At the r2SCAN level, KLiSe in P4/nmm shows a me* (DOS) of 0.30 m₀, an effective density of states in the conduction band at 300 K of 4.2e+18 cm⁻³, an energy distance from the lowest conduction band to the next of 1.02 eV, a hole effective mass mh* of 1.4 m₀, a mh* (DOS) of 4.4 m₀ and an effective density of states for holes at T = 300 K of 2.3e+20 cm⁻³.

According to r2SCAN, NaCa2LaO4 in No. 10 has an electron occupation of the 5d subshell per lanthanum atom of 1.3, a mean energy of the filled lanthanum 5d states measured from the valence band edge of -1.95 eV, an electron occupation of the 4f subshell per lanthanum atom of 0.3, a mean energy of the filled lanthanum 4f states measured from the valence band edge of -1.04 eV, an electron occupation of the 2p subshell per oxygen atom of 5.2 and a mean energy of the filled oxygen 2p states measured from the valence band edge of -1.29 eV.

At the r2SCAN level, ilmenite-type MgTiO3 shows a Pugh's ratio B/G of 1.88, a compressional wave velocity of 8.85 km s⁻¹, a transverse elastic wave velocity vt of 4.94 km s⁻¹, a vm of 5.50 km s⁻¹, a θD of 754 K and a κ_min of 2.2 W/(m K). In the lab, it shows a longitudinal speed of sound of 8.38 km/s (ilmenite structure, polycrystal), a transverse speed of sound of 4.49 km/s (ilmenite structure, polycrystal) and a Debye temperature of 687 K (from elastic constants, from the density and sound velocities measured by Liebermann).

At the r2SCAN+rVV10 level, Tl3CmBr6 in No. 14 shows a Cm spin moment magnitude (with SOC) of 6.57 μB and a total ms (with SOC) of 6.84 μB per formula unit.

At the r2SCAN+rVV10 level, Ba4PuCl10 in No. 87 shows a spontaneous magnetization of 0.15 T.

At the r2SCAN level, Y2Au4GaAl3 in P-4m2 shows an average net Bader charge per Y atom of 1.78 e, an average net Bader charge per Au atom of -2.23 e, an average net Bader charge per Ga atom of 0.28 e and an average net Bader charge per Al atom of 1.70 e.

According to r2SCAN, Mg2Ag3Zn2 in C2/m has a silver 4d density of states at the Fermi energy per eV per silver atom of 0.028 and a zinc 3d density of states at the Fermi energy per eV per zinc atom of 0.005.

According to r2SCAN, Ni3AlSi2 in No. 164 has a formation energy from the elements of -0.46 eV per atom.

According to r2SCAN+rVV10, La2Se5 in No. 63 has an ε′(633 nm) of -2.2 and an imaginary permittivity ε″ at 633 nm of 1.7.

According to r2SCAN, La6Ir3Pd in P21/m has a mean atoms-in-molecules (AIM) basin volume for La of 25.9 Å^3, a mean atoms-in-molecules (AIM) basin volume for Ir of 34.9 Å^3 and a mean atoms-in-molecules (AIM) basin volume for Pd of 34.4 Å^3.

At the r2SCAN+U level, Cd2NpMoO8 in Cmmm shows a total magnetic moment per atom of 0.00 μ_B/atom.

According to HSE06, C14H11N2O11Tb in No. 2 (remark: 4f levels left out) has a computed minimum direct band gap of 3.90 eV.